Measurements on unstrained HfSiO4 (I41/amd) find a thermal conductivity of 13.3 W/(m K) (polycrystal, 97.6% dense, 303 K, laser flash and hot disk) and a thermal conductivity of 11 W/(m K) (polycrystal, 295 K). r2SCAN meta-GGA gives HfSiO4 [I41/amd] (+4.5% shear strain between [110] and [001]) a min. optical phonon freq. at Γ (imag. as negative) of 144.6 cm^-1, an average κL at room temperature of 17.88 W/(m K), a lattice thermal conductivity perpendicular to the c axis at room temperature of 17.37 W/(m K), a phonon thermal conductivity along the c-axis at room temperature of 18.91 W/(m K) and a lattice thermal conductivity (κxx + κyy + κzz)/3 at room temperature with one isotope per element of 17.99 W/(m K). PET-MAD-S 1.6 (machine-learned potential) predicts that Ga2At3 [I4_1/amd, tetragonal] has a min. optical phonon freq. at Γ (imag. as negative) of -38.07 cm^-1. SevenNet-0 (machine-learned potential) predicts that Y2PdTe [R-3m, rhombohedral] has a min. optical phonon freq. at Γ (imag. as negative) of 89.53 cm^-1. DFT (PBEsol) gives YZrPt4Al2 [P-6m2, hexagonal] a min. optical phonon freq. at Γ (imag. as negative) of 66.33 cm^-1, an e-ph resistivity at room temperature (I ∥ ab) of 19.60 μΩ·cm, a phonon-induced electrical resistivity in the c direction at room temperature of 42.40 μΩ·cm, an e-ph coupling constant of 0.388 and an average distance an electron travels between collisions at room temperature of 6.650 nm.